DFT results

Q: What does PW91 give for a 2D sheet of Ca2FeO3Cl (biaxially strained in plane by +2%)?
A: The largest on-site spin moment is 3.681 μ_B.

Task: estimate the PET-MAD-S 1.6 (machine-learned potential) result for GaB2P3 [P3m1].
Answer: shear modulus (VRH average) 97.25 GPa, Young's modulus E in the Hill approximation 232.2 GPa, C11 248.0 GPa, C12 50.09 GPa, C13 56.45 GPa and C33 324.8 GPa

Q: What does PET-OMat-S (machine-learned potential) give for Ta3NbC4 [Cmmm] (+3% uniaxial strain parallel to [001])?
A: The E(ε) − E(0) is 12.34 meV per atom and the uniaxial stress (+ tensile, − compressive) is 11.63 GPa.

Q: What does PBE give for rock-salt scandium nitride [Fm-3m] (remark: without LO-TO splitting)?
A: The highest-frequency Γ mode without LO–TO splitting is 282 cm^-1.
As measured, ScN (Fm-3m) has a highest zone-centre phonon of 340.7 cm⁻¹ (film, spectroscopic ellipsometry).